When KLaHf2O6 (Amm2) is calculated with GGA-PBEsol, the computed smallest direct gap is 3.711 eV. We ran GGA-PBEsol on CuGaW2O8 (C2/c) ((100) in-plane biaxial strain of +2%) and found that its volume is 10.9 Å³/atom. We ran r²SCAN on YAgCr2O6 (Pmn21) and found that its net moment is 0.40 μB/atom. As measured, GaSb (P63mc) has a band gap of 0.84 eV (nanostructure, monochromated valence EELS onset). When wurtzite GaSb (P63mc) is calculated with vdW-DF-C09, the computed band gap is 0.00 eV. When Ti2CN (R-3m) ((0001) in-plane biaxial strain of +1%) is calculated with LDA, the computed band gap is 0.00 eV. As measured, unstrained Y2O3 (Ia-3) has a volume of 14.81 Å³/atom (diffraction). When A-type Y2O3 ((10-10) in-plane biaxial strain of +2%) is calculated with LDA, the volume is 13.1 Å³/atom. We ran WC on TiFeCoPt (P4mm) (remark: doubtful: it includes the strain energy of another functional's geometry) and found that its energy of formation is -0.34 eV/atom. We ran GGA-PBEsol on YSc4InN6 (Amm2) ((001) in-plane biaxial strain of -2.4%) and found that its volume is 13.7 Å³/atom. We ran GGA-PBEsol on DyPtBi (F-43m) (remark: not the ground state) and found that its net moment is 1.61 μB/atom. We ran GGA-PBEsol on In2AlSb3 (Imm2) (remark: doubtful: the gap is so narrow that the bands may be inverted) and found that its hole mass (harmonic mean over directions) is 0.042 m_e. When Li2Sr2CTe (Pmn21) (+1.6% uniaxial strain parallel to [100]) is calculated with GGA-PBE, the hole mass (harmonic mean over directions) is 0.389 m_e. When AlNO4 (P3221) is calculated with SevenNet-l3i5 (machine-learned potential), the bulk modulus is 72 GPa. Measurements on Si0.5Ge0.5 (alloy, amorphous) find an optical gap of 1.45 eV (film, hydrogenated a-Si,Ge:H, about 50 at.% Ge, glow discharge, Tauc plot). When ordered Si0.5Ge0.5 (F-43m) (using the SiSn cell parameters) is calculated with optB88-vdW, the computed band gap is 0.00 eV. We ran PBE+D3 on GeSSe (P3m1) (-0.8% biaxial strain in the (0001) plane) and found that its energy relative to the unstrained cell is 1.191 meV/atom and its mean in-plane stress, positive in tension is -0.990 GPa. We ran vdW-DF-cx on Ag5CuSn2 (Pmm2) and found that its volume is 17.8 Å³/atom. We ran vdW-DF-C09 on ordered Cd0.5Zn0.5O (P3m1) and found that its volume is 14.0 Å³/atom. We ran GGA-PBEsol on ZrTiWSi6 (P2) ((001) in-plane biaxial strain of +1.5%) and found that its density of states within about 0.2 eV of the Fermi level is 0.266 states/eV per atom, its energy relative to the unstrained cell is 8.389 meV/atom and its mean in-plane stress, positive in tension is 6.073 GPa. We ran rev-vdW-DF2 on ordered W0.25Mo0.75Te2 (Pmm2) ((010) in-plane biaxial strain of +1%) and found that its lattice constant a is 3.581 Å, its lattice constant b is 14.09 Å, its lattice constant c is 6.203 Å, its density is 7.921 g/cm³, its mean distance to the nearest neighbour is 2.741 Å and its shortest distance from Te to its first shell of neighbours is 2.740 Å. We ran rev-vdW-DF2 on Sc2Ge2Te5 (P-3m1) (remark: doubtful) and found that its hole mass (harmonic mean over directions) is 0.720 m_e. When anti-NiAs-type NbN is calculated with GGA-PBEsol (remark: doubtful), the mean Fermi velocity is 4.613 10⁵ m/s. In experiments on LaB6 (Pm-3m), the highest zone-centre phonon is 1258 cm⁻¹ (A1g, highest Raman-active mode, Raman scattering). We ran GGA-PBEsol on LaB6 (Pm-3m) (remark: without LO-TO splitting) and found that its top optical phonon is 1292 cm-1. We ran HSE on ScCa2TaO6 (Pmm2) (using the ScPb2TaO6 cell parameters) and found that its computed band gap is 4.20 eV. We ran GGA-PBE on ordered Hf0.25Zr0.75O2 (Pmmm) and found that its volume is 11.1 Å³/atom. We ran PBE+D3(BJ) on In4S3Te3 (R3m) and found that its energy of formation is -0.37 eV/atom. We ran PET-OMAD-S (machine-learned potential) on ordered Sn0.25Ge0.375Si0.375 (R3m) and found that its bulk modulus is 63 GPa. We ran HSE06@PBE on Ca2HgGa2O6 (R-3m) and found that its computed band gap is 2.13 eV. We ran HSE06@PBE on ordered Zn0.5Cd0.5SnO3 (R3) (+2.4% uniaxial strain parallel to [0001]) and found that its computed smallest direct gap is 2.686 eV. When Pb2TiSnO6 (P4/mmm) is calculated with HSE, the computed band gap is 3.09 eV. We ran LDA on Ag5InSnSb (Pmm2) (remark: without LO-TO splitting) and found that its top optical phonon is 162 cm-1. When Ba2CuSe3 (P-6) (at 4.5 GPa) is calculated with GGA-PBEsol (remark: doubtful: the average over energy may be far from the value at the Fermi level itself, and can even change the other way), the density of states within about 0.2 eV of the Fermi level is 0.921 states/eV per atom. When Cu2NI (C2) is calculated with revPBE+D3(BJ), the computed band gap is 0.00 eV. We ran PET-OMat-S (machine-learned potential) on beta-CdP2 (P43212) and found that its energy of formation is -0.12 eV/atom.